{"formula": "BC₂P", "sg": "P222₁", "xc": "vdW-DF-cx", "remark": "doubtful: it includes the strain energy of another functional's geometry", "formation enthalpy [eV per atom]": 0.18}
{"formula": "Cu3BiS3", "sg": "P212121", "xc": "PBEsol", "remark": "doubtful: it includes the strain energy of another functional's geometry", "formation enthalpy [eV per atom]": -0.22, "experiment": "formation enthalpy -210 kJ/mol, or -0.311 eV per atom (at 298 K, by electromotive force measurements)"}
{"formula": "Pt2SSe3", "sg": "Cm", "xc": "revPBE", "remark": "doubtful: it includes the strain energy of another functional's geometry", "formation enthalpy [eV per atom]": -0.25}
{"formula": "IMoP", "sg": "P6₃mc", "case": "sheet, 1-layer slab", "xc": "r2SCAN+rVV10", "formation enthalpy [eV per atom]": 0.08}
{"formula": "Ru2RhPt", "sg": "Pmm2", "xc": "SCAN", "remark": "doubtful: it includes the strain energy of another functional's geometry", "formation enthalpy [eV per atom]": 0.05}
{"formula": "Nb₂Sn₆V₄Y", "sg": "C222", "xc": "r²SCAN", "formation enthalpy [eV per atom]": -0.28}
{"formula": "B20 CrSi", "xc": "MACE-MPA-0 (machine-learned potential)", "formation enthalpy [eV per atom]": -0.31, "experiment": "formation enthalpy -15 kcal/mol (298 K)"}
{"formula": "MoO₄Ta", "sg": "P-42₁m", "xc": "PBEsol", "remark": "doubtful: it includes the strain energy of another functional's geometry", "formation enthalpy [eV per atom]": -2.33}
{"formula": "CdHgSeTe", "sg": "R3m", "xc": "PBE", "formation enthalpy [eV per atom]": -0.38}
{"formula": "Al5Ga3N8", "sg": "P-4", "xc": "MACE-MPA-0 (machine-learned potential)", "formation enthalpy [eV per atom]": -1.11}
{"formula": "NbSiTa", "sg": "P3m1", "xc": "PBE", "formation enthalpy [eV per atom]": -0.04}
{"formula": "C₂GeSi₁₁Sn₂", "sg": "Cm", "xc": "MACE-MPA-0 (machine-learned potential)", "formation enthalpy [eV per atom]": 0.28}
{"formula": "AgBiBr₆Rb₂", "sg": "P4/mmm", "xc": "PBEsol", "formation enthalpy [eV per atom]": -1.16}
{"formula": "Al2ScGaO6", "sg": "Cm", "xc": "BLYP", "remark": "doubtful: it includes the strain energy of another functional's geometry", "formation enthalpy [eV per atom]": -2.92}
{"formula": "Te₄Zr₅", "sg": "I4/m", "xc": "PBEsol", "formation enthalpy [eV per atom]": -0.91}
{"formula": "Ge₃Si", "sg": "P3m1", "xc": "PET-OMAD-S (machine-learned potential)", "formation enthalpy [eV per atom]": 0.01}
{"formula": "AlCuTe₂", "sg": "I-42d", "xc": "PBEsol", "formation enthalpy [eV per atom]": -0.29}
{"formula": "GeSi₁₀Sn", "sg": "Pm", "xc": "MACE-MPA-0 (machine-learned potential)", "formation enthalpy [eV per atom]": 0.05}
{"formula": "MnCoP", "sg": "P-62m", "xc": "revTPSS", "remark": "doubtful: it includes the strain energy of another functional's geometry", "formation enthalpy [eV per atom]": -0.67}
{"formula": "YAgTe2", "sg": "P-421m", "xc": "r2SCAN+rVV10", "remark": "doubtful: it includes the strain energy of another functional's geometry", "formation enthalpy [eV per atom]": -1.08}
{"formula": "Co₂Si₂Zr", "sg": "I4/mmm", "xc": "r²SCAN", "remark": "doubtful: it includes the strain energy of another functional's geometry", "formation enthalpy [eV per atom]": -0.77}
{"formula": "C₅Nb₃W₃", "sg": "Cm", "xc": "r²SCAN", "remark": "doubtful: it includes the strain energy of another functional's geometry", "formation enthalpy [eV per atom]": -0.32}
{"formula": "Hf2Sn2S5Se3", "sg": "Pm", "xc": "r2SCAN+rVV10", "remark": "doubtful: it includes the strain energy of another functional's geometry", "formation enthalpy [eV per atom]": -1.10}
{"formula": "InScTe₃", "sg": "Cm", "xc": "SevenNet-l3i5+D3(BJ) (machine-learned potential)", "formation enthalpy [eV per atom]": -0.72}